{"formula": "orthorhombic Ba2Sb2O7", "sg": "Imma", "xc": "HSE06", "calculated bandgap [eV]": 2.9}
{"formula": "tetragonal sodium hydrosulfide", "sg": "I4/m", "case": "-2.4% biaxial strain in the (001) plane", "xc": "GW (G0W0@r2SCAN)", "calculated bandgap [eV]": 5.0}
{"formula": "monoclinic HfZrAl", "sg": "Pm", "xc": "HISS", "DOS within ~0.4 eV of E_F [states/eV per atom]": 0.416, "formation energy referenced to the P-62m phases of Zr2Al and Hf2Al [meV atom⁻¹]": 11.78}
{"formula": "CaScCu2Si2", "sg": "P-3m1", "xc": "PBEsol", "C33 [GPa]": 104.1, "C44 [GPa]": 45.70, "Poisson's ratio (Voigt–Reuss–Hill average)": 0.226, "polycrystalline longitudinal sound velocity [km/s]": 6.079, "transverse wave speed c_T in a polycrystalline solid [km/s]": 3.617, "θ_D from the mean sound velocity [K]": 462.7}
{"formula": "monoclinic Pt3Ni2", "sg": "C2/m", "xc": "LDA+SOC", "net magnetic moment μ [μB/atom]": 0.2}
{"formula": "RbKAuAs", "sg": "P21/m", "case": "-1.5% biaxial strain in the (010) plane", "xc": "LDA", "calculated direct band gap [eV]": 0.830}
{"formula": "orthorhombic MoTa2W3", "sg": "Cmm2", "xc": "PBEsol", "room-temperature resistivity [uOhm cm]": 7}
{"formula": "monoclinic PdPt2Sn4", "sg": "Cm", "xc": "PBEsol", "polycrystalline longitudinal sound velocity [km/s]": 3.908, "transverse wave speed c_T in a polycrystalline solid [km/s]": 1.874, "θ_D from the mean sound velocity [K]": 229.8}
{"formula": "rhombohedral Hf2BTe", "sg": "R-3m", "xc": "HSE06", "E_f [eV per atom]": -0.8}
{"formula": "tetragonal BaHgAsH", "sg": "P4/nmm", "case": "-1.5% biaxial strain in the (001) plane, other dimensions held", "xc": "HSE03", "remark": "doubtful: it relaxed to a cell whose proportions differ from the given one's by over 8%", "calculated bandgap [eV]": 0.0}
{"formula": "CdSe", "sg": "Fm-3m", "case": "+1.2% biaxial strain in the (110) plane", "xc": "AM05", "average volume per atom [Å³/atom]": 23, "expt.": "unstrained CdSe (P63mc): volume = 28.05 Å³/atom (diffraction)"}
{"formula": "BaMgAsBr", "sg": "P4/nmm", "case": "-2% biaxial strain in the (110) plane", "xc": "PET-OMAD-S (machine-learned potential)", "energy difference ΔE with respect to the unstrained lattice [meV atom⁻¹]": 4.963, "average in-plane stress (tensile positive) [GPa]": -1.456}